## PbCdTeO6 [P321]
DFT-r2SCAN results
calculated minimum direct energy gap: 0.75 eV

## Cu3Mg5TaN6 [C2]
DFT-HSE06 results
calculated minimum direct energy gap: 2.24 eV

## MgHgS2 [R-3m]
DFT-HSE06 results
calculated minimum direct energy gap: 3.02 eV

## Bi2Ge3Te6 [R-3m]
r2SCAN+rVV10 results
calculated minimum direct energy gap: 0.66 eV
lab value: band gap 0.24 eV (0 K, intrinsic conductivity against temperature)

## CsAg2VO4 [I-42m]
DFT-HSE06 results
calculated minimum direct energy gap: 3.05 eV

## Mg2ZnO3 [C2/m]
DFT-HSE06 results
calculated minimum direct energy gap: 5.36 eV

## MgBeSi2P4 [I-4]
DFT-HSE06 results
calculated minimum direct energy gap: 1.97 eV

## Bi3SbO8 [P-1]
DFT-HSE06 results
calculated minimum direct energy gap: 3.19 eV
calculated band gap with SOC: 2.96 eV
ρ: 8.73 g/cm3
energy relative to the most stable decomposition products: 28 meV/atom

## Zn6GaZrTiO4N5 [Cc]
DFT-HSE06 results
calculated minimum direct energy gap: 3.10 eV
ρ: 5.48 g/cm3

## BaHf4N6 [P2/m]
DFT-r2SCAN results
calculated minimum direct energy gap: 1.59 eV

## BaCu2O4 [I41/a]
DFT-HSE06 results
calculated minimum direct energy gap: 2.28 eV
calculated band gap with SOC: 2.25 eV
ρ: 5.90 g/cm3
energy relative to the most stable decomposition products: 91 meV/atom

## ZnAlAsTe [Pmn21]
DFT-HSE06 results
calculated minimum direct energy gap: 2.07 eV
calculated band gap with SOC: 1.89 eV